First-principles data

When HfTiC (Pmn2₁, orthorhombic) is calculated with BEEF-vdW, the atomic volume is 15 A^3/atom.
When 4H-Ag (P63/mmc) (+2.4% uniaxial strain along [11-20]) is calculated with DFT-PBEsol (remark: without LO-TO splitting), the highest optical phonon frequency at Γ is 180 cm^-1.
When TiClBr₃ (Cc, monoclinic) is calculated with rVV10, the calculated energy gap is 1.5 eV.
We ran DFT-PBEsol on CaAu₂GaGe (I4mm, tetragonal) (constrained to the CaRh₂GaGe lattice) and found that its electronic DOS in a window of about ±0.2 eV centered on the Fermi energy is 0.405 states/eV per atom, its orientationally averaged unscreened plasma frequency is 5.838 eV, its ab-plane unscreened plasma frequency is 5.642 eV, its Drude plasma energy ħω_p along the c axis is 6.210 eV, its direction-averaged resistivity scaling figure of merit (ρ0λ) is 11.90 10⁻¹⁶ Ω m² and its resistivity–mean free path product in the basal plane is 12.30 10⁻¹⁶ Ω m².
When K₂MgGeO₄ (I4̄, tetragonal) is calculated with AFQMC, the cohesive energy is 4.548 eV atom⁻¹.
When HfV4W (F-43m) is calculated with LAK, the electronic DOS in a window of about ±0.2 eV centered on the Fermi energy is 1.676 states/eV per atom.
When RbKSe5 (Cm) is calculated with DFT-r2SCAN, the atomic volume is 30 A^3/atom.
When ZrPdNiSn (F4̄3m, cubic) is calculated with SevenNet-0 (machine-learned potential), the lowest optical-branch frequency at the BZ center (negative for an imaginary mode) is 48.20 cm^-1.
We ran DFT-r2SCAN on WV₃C₄ (P6̄m2, hexagonal) and found that its electronic DOS in a window of about ±0.2 eV centered on the Fermi energy is 0.786 states/eV per atom.
We ran DFT-r2SCAN on TiGe3O8 (P2/m) and found that its ρ_calc is 5.681 g/cc, its mean nearest-neighbour distance is 1.892 Å, its a-axis lattice constant is 4.466 Å, its unit-cell parameter b is 2.883 Å, its unit-cell parameter c is 8.940 Å and its interaxial angle β in the conventional cell is 90.12 degrees.
We ran DFT-PBEsol on Fe2Co (Cmmm) and found that its heat of formation is 0.0 eV atom⁻¹.
We ran DFT (LDA) on Al₂InP₃ (P6₃22, hexagonal) and found that its atomic volume is 17 A^3/atom.
When Cd5ZnS4Te2 (Cm) is calculated with Stillinger-Weber (force field), the bulk modulus B is 59 GPa.
When TaZn₂Si (P4/mmm, tetragonal) is calculated with vdW-DF2 (remark: doubtful: it relaxed to a cell whose proportions differ from the given one's by over 8%), the electronic DOS in a window of about ±0.2 eV centered on the Fermi energy is 0.504 states/eV per atom, the average electron speed at the Fermi level is 5.443 10⁵ m/s, the orientationally averaged unscreened plasma frequency is 5.542 eV, the ab-plane unscreened plasma frequency is 5.678 eV, the Drude plasma energy ħω_p along the c axis is 5.259 eV and the direction-averaged resistivity scaling figure of merit (ρ0λ) is 10.68 10⁻¹⁶ Ω m².
When unstrained HfO2 (P21/c) is measured, the volume is 11.53 Å³/atom (diffraction). When HfO2 (P42/nmc) (-1% uniaxial strain along [110]) is calculated with PET-OMat-S (machine-learned potential), the atomic volume is 11 A^3/atom.
When NaLiCa₂AsP (Pmm2, orthorhombic) (SL with (m, n) = (1, 1)) is calculated with DFT-PBEsol, the elastic Debye temperature θD is 325.4 K.